First-principles data

crystal  space group  functional  result  measured
Au2AgMg4  R-3m, #166  r2SCAN  unscreened free-carrier plasma energy ħω_p 6.07 eV; smallest principal Drude plasma energy ħω_p 5.08 eV; energy of the lowest plasmon mode 8.36 eV; −Re(ε)/Im(ε) at a wavelength of 633 nm 1.5; solar absorptivity of the opaque material 23 %; visible light transmission (VLT) through a 10 nm film 33 %  -
HfSi2  Fddd, #70  r2SCAN  unscreened free-carrier plasma energy ħω_p 5.90 eV; smallest principal Drude plasma energy ħω_p 5.56 eV; energy of the lowest plasmon mode 19.41 eV; solar absorptivity of the opaque material 43 %; visible light transmission (VLT) through a 10 nm film 19 %; spectral width of the indefinite-permittivity range 0.00 eV  HfSi2 (Cmcm): plasma energy = 1.5 eV (Drude parameters from optical data collated by Nava et al.)